| formula | symmetry | case | measured | theory | remark | result |
|---|---|---|---|---|---|---|
| Cu2 Se1 | P-3m1, #164 | - | - | r²SCAN+rVV10 | doubtful | average band velocity magnitude at E_F 4.846 10⁵ m/s |
| Mg2 P2 Sr1 | I4/mmm, #139 | - | - | LDA | - | electron effective mass 0.28 m_0 |
| BaGe4O9 | P321 | -0.8% biaxial strain in the (11-20) plane | unstrained BaGe4O9 (P3): volume 13.17 Å³/atom (diffraction) | PBEsol | - | V/N 13 A^3/atom |
| Al5 As5 In1 P1 | P3m1, #156 | - | - | r2SCAN | - | electron effective mass 0.43 m_0 |
| C3H9ClGe | P21/m | at 4 GPa | - | r²SCAN+D3(BJ) | - | V/N 9 A^3/atom |
| Fe1 Mn3 Pd2 | P4/mmm, #123 | - | - | r2SCAN | - | net magnetic moment μ 2.5 Bohr magnetons per atom |
| Si2HCl5 | P21/c | - | - | r²SCAN+D3(BJ) | - | E_f -1.1 eV atom⁻¹ |
| 1T-NbS2 | P-3m1 | +2.4% uniaxial strain along [1-100] | NbS2 (P-3m1): a = 3.42, c = 5.938 Å (film, 293 K, synchrotron powder XRD); unstrained NbS2 (rhombohedral, R3m): density 4.4 g/cm³ (298 K) | r²SCAN+D3(BJ) | - | lattice parameter along the a axis 3.421 Å; c 5.842 Å; density ρ 4.470 g/cm3; average nearest-neighbor distance ⟨d_NN⟩ 2.473 Å; shortest bond length from S to its first coordination sphere 2.473 Å; distance from S to its farthest first-shell neighbor 2.484 Å |
| Nb1 Te4 Ti2 | C2/m, #12 | - | - | HSE06 | - | theoretical electronic band gap 0.0 eV |
| Se10 Sn2 Ti1 Zr2 | P3m1, #156 | -0.8% axial strain in the [1-100] direction | - | HSE06+D3 | - | avg. transverse strain ε_T 0.187 % |
| F8 I1 O2 Sb1 | P2_1/c, #14 | under 8 GPa pressure | F8 I1 O2 Sb1 (P21/c) at ambient pressure: volume 14.60 Å³/atom (diffraction) | PET-MAD-S 1.6+D3(BJ) (machine-learned potential) | - | V/N 11 A^3/atom |
| Ag1 B1 Ge1 O4 | I-4, #82 | - | - | DD-RSH-CAM | - | theoretical minimum vertical band gap 6.232 eV; median optical transition energy 14.95 eV |
| CaFe2Si2 | I4/mmm | -1% uniaxial strain along [001] | - | PBEsol+DMFT | - | long-time d-shell moment in the paramagnet (maximum over sites) 0.516 Bohr magnetons; largest instantaneous d-electron local moment 1.752 Bohr magnetons; mass enhancement factor 1.617 |
| Ag1 Al4 Cu1 Pt2 | Pmmm, #47 | - | - | r2SCAN | - | density of electronic states g(E) within roughly 0.2 eV on either side of the Fermi level 0.238 states/eV per atom |
| Al2 Co1 Sn1 | P6_3/mmc, #194 | fixed Mg2CoSn cell | - | r2SCAN | - | density of electronic states g(E) within roughly 0.2 eV on either side of the Fermi level 0.386 states/eV per atom; spin polarisation of the electronic states near the Fermi level 35.38 %; largest single-site spin moment (m_max) 1.162 Bohr magnetons |
| Mo2CrRuN4 | P3m1 | - | - | PBEsol | - | density of electronic states g(E) within roughly 0.2 eV on either side of the Fermi level 0.607 states/eV per atom |
| S7 Sn3 Te1 Ti1 | Pm, #6 | - | - | rev-vdW-DF2 | - | V/N 23 A^3/atom |
| Al2 B2 N1 P3 | P3m1, #156 | +1% strain along the [11-20] axis, no transverse cell relaxation | - | PET-OMat-S (machine-learned potential) | - | total energy per atom referenced to zero strain 0.892 meV/atom; stress along the uniaxial loading direction (positive for tension) 2.137 GPa |
| elpasolite Cs2AgBiBr6 | - | - | - | PBEsol | - | mean high-frequency relative permittivity 5.475; zero-frequency electronic refractive index (directional average) 2.340; optical anisotropy Δn (n_e − n_o) 0.000 |
| Al1 Cs3 F6 | I4/m, #87 | - | - | rev-vdW-DF2 | - | theoretical electronic band gap 6.3 eV |
| Nb5 Ta2 | I4/mmm, #139 | - | - | PET-MAD-S 1.6 (machine-learned potential) | without LO-TO splitting | ω_max(Γ) 182 cm⁻¹ |
| O8 V1 W3 | Immm, #71 | -2.4% axial strain in the [001] direction | - | PBEsol | - | net magnetic moment μ 0.1 Bohr magnetons per atom |
| Mg2 Pb5 Se2 Te5 | R3m, #160 | +0.5% equibiaxial strain in (0001) | - | BLYP | - | theoretical minimum vertical band gap 0.782 eV |
| ScGaN2 | R-3m | - | - | PBEsol | - | theoretical minimum vertical band gap 2.823 eV |
| Cd1 Cu2 Ge1 Te4 | I-42m, #121 | - | - | HSE06 | - | theoretical minimum vertical band gap 0.748 eV |
| ordered Sn0.25Si0.75Se2 | C2, #5 | - | - | N12 | - | E_f -0.4 eV atom⁻¹ |
| C1 Si5 | P2/m, #10 | -0.75% equibiaxial strain in (001) | - | PET-OMAD-S (machine-learned potential) | - | V/N 16 A^3/atom |
| C10H8Br2Cl2N2Pd | P-1 | at 2 GPa | C10H8Br2Cl2N2Pd (P-1) at ambient pressure: volume 14.00 Å³/atom (150 K, diffraction) | rVV10 | - | V/N 12 A^3/atom |
| Ba4 Li1 Nb2 O12 Ta1 | I4/mmm, #139 | - | - | MN15 | - | theoretical electronic band gap 5.9 eV |
| monoclinic Ag2CO3 | - | +1% axial strain in the [001] direction | - | PBEsol | doubtful: it relaxed to a cell whose proportions differ from the given one's by over 8% | electron effective mass 0.79 m_0 |
| As4 Be2 Ge1 Si1 | Ama2, #40 | - | - | r2SCAN | - | E_f -0.2 eV atom⁻¹ |
| Al5 In1 P3 Sb3 | P3m1, #156 | - | - | PBEsol | - | V/N 25 A^3/atom |